Computed values

crystal  space group  case  expt.  method  theoretical band gap [eV]
SrLa2TiO6  R-3  -  -  PBEsol+U  3.42
In6Cd2Sr2O12Te  Fmm2  -  -  DSH  2.95
Ti-Mn-Fe compound Ti3Mn2Fe  P4/mmm  (001)-plane biaxial strain: +1.5%  -  PBEsol  0.00
RbLiMgTe2  I-4m2  -  -  PBEsol+D3(BJ)  2.17
magnesium silver titanium selenide (MgAg2TiSe4)  I-4  -  -  PBEsol+DMFT  1.15
Ta-Au compound TaAu  P4/nmm  -2.4% strain applied along the [100] axis  -  PBEsol  0.00
Na2LiRhCl6  R3  -  -  HSE06  3.76
Ca-Ni compound Ca4Ni  Pm-3m  -  -  r2SCAN-L  0.00
Co-Sn-Pb compound Co2Sn3Pb  Fmm2  at p = 8 GPa  -  MS0  0.00
lutetium copper oxide (LuCuO2)  P6_3/mmc  -  -  AM05  2.46
Hg4SSe3  Pmmm  -  -  HSE06  0.00
WC-type molybdenum phosphide  -  applied [11-20]–[1-100] shear of +1.5%  unstrained MoP (P-6m2): band gap 0 eV (a metal, no gap)  HSE06  0.00